Q: What does PET-OMat-S (machine-learned potential) give for HfLiNi in I4mm, tetragonal?
A: The cell volume per atom is 15.2 Å³/atom.

Q: What does evGW@r²SCAN give for orthorhombic AgAlO2 (ε_[001] = +4.5%, uniaxial)?
A: The calculated band gap is 3.10 eV.
In the lab, unstrained AgAlO2 (Pna21) shows a band gap of 2.83 eV.

Task: estimate the r2SCAN result for MnNi2SnN in P4/mmm, tetragonal.
Answer: density 8.418 g/cm³, mean NN distance 2.119 Å, average bond length from Mn to its 2 closest atoms 1.971 Å and average bond length from Ni to its 2 closest atoms 1.954 Å

Q: What does r2SCAN give for Cs2CaCd2S4 in C2/m (on the lattice of Cs2CaCd2Se4)?
A: The calculated direct band gap is 2.284 eV.

Q: What does PBEsol give for La2PtPdP2 in P-6m2, hexagonal?
A: The cell volume per atom is 20.5 Å³/atom.

Q: What does PBEsol+DMFT give for TiTa2Si2 in P4/mbm, tetragonal?
A: The largest long-lived d-shell local moment in the paramagnetic state is 0.057 Bohr magnetons, the maximum equal-time d-shell moment is 1.592 Bohr magnetons and the quasiparticle mass enhancement is 1.070.

Q: What does LDA give for In2AlNAs2 in P3m1, trigonal?
A: The mean density of states in a window of roughly ±0.2 eV centred on EF is 0.107 states/eV per atom.

Task: estimate the r2SCAN result for NaHClF in Pmn21, orthorhombic.
Answer: cell volume per atom 15.9 Å³/atom

Q: What does PBEsol give for WCo3In2 in P4/mmm?
A: The cell volume per atom is 13.9 Å³/atom.

Task: estimate the PBEsol result for NbV3C4 in Pmm2, orthorhombic.
Answer: mean density of states in a window of roughly ±0.2 eV centred on EF 0.690 states/eV per atom, isotropic shear modulus μ (Hill approximation) 62.71 GPa, Young's modulus (Voigt–Reuss–Hill average) 171.7 GPa, Hill-averaged Poisson ratio 0.369, longitudinal acoustic velocity (polycrystalline average) 7.631 km s⁻¹ and transverse sound velocity vt of the polycrystalline aggregate 3.479 km s⁻¹

Q: What does SevenNet-0 (machine-learned potential) give for GeSi3C3Sn in Cm, monoclinic ((010) biaxial strain, ε = -0.5%)?
A: The cell volume per atom is 13.7 Å³/atom.

Q: What does SevenNet-l3i5 (machine-learned potential) give for NiAl2 in Cmmm, orthorhombic (remark: without LO-TO splitting)?
A: The ω_max(Γ) is 413 cm^-1.

Q: What does r²SCAN+rVV10 give for PtGe2 in Pnnm?
A: The E_f is -0.33 eV per atom.

Q: What does SevenNet-0 (machine-learned potential) give for ZrGa2Al3 in P-4m2, tetragonal (remark: without LO-TO splitting)?
A: The ω_max(Γ) is 298 cm^-1.

Q: What does PBEsol give for VNi6Bi in P4/mmm?
A: The cell volume per atom is 12.1 Å³/atom.

Task: estimate the r2SCAN result for NaPbH in P21/m, monoclinic.
Answer: density 5.618 g/cm³, mean NN distance 2.083 Å, length of lattice vector a 5.048 Å, b-axis length 4.703 Å, lattice parameter c 6.199 Å and interaxial angle β in the conventional cell 111.8 deg

Task: estimate the PBEsol result for SrMg2Pd in R3m, rhombohedral.
Answer: lowest optical-branch frequency at the BZ center (negative for an imaginary mode) 80.96 cm^-1

Q: What does PBEsol give for KPtO6I in P312, trigonal?
A: The E_f is -0.83 eV per atom.

Q: What does r²SCAN0 give for ordered MgZr0.5Ti0.5O3 in C2/m, monoclinic?
A: The calculated direct band gap is 4.939 eV.

Q: What does r²SCAN+D4 give for ZnTe in R3m, rhombohedral?
A: The cell volume per atom is 28.2 Å³/atom.
In experiments on ZnTe (F-43m), the volume is 28.08 Å³/atom (diffraction).

Task: estimate the r2SCAN result for NbV2Mo in F-43m.
Answer: density 8.044 g/cm³, mean NN distance 2.691 Å, length of lattice vector a 6.215 Å and average V-site bond length (8 nearest neighbors) 2.691 Å

Task: estimate the mBJ result for Cs3NaS in Pm-3m, cubic.
Answer: calculated band gap 0.57 eV

Task: estimate the PET-MAD-S 1.6 (machine-learned potential) result for MgAg2Al2 in C2/m, monoclinic ((001) biaxial strain, ε = +2.4%) (remark: without LO-TO splitting).
Answer: ω_max(Γ) 312 cm^-1

Q: What does r2SCAN give for β-ErH2 in Fm-3m, cubic ((110) biaxial strain, ε = -2%)?
A: The total magnetic moment per atom is 0.94 μB/atom.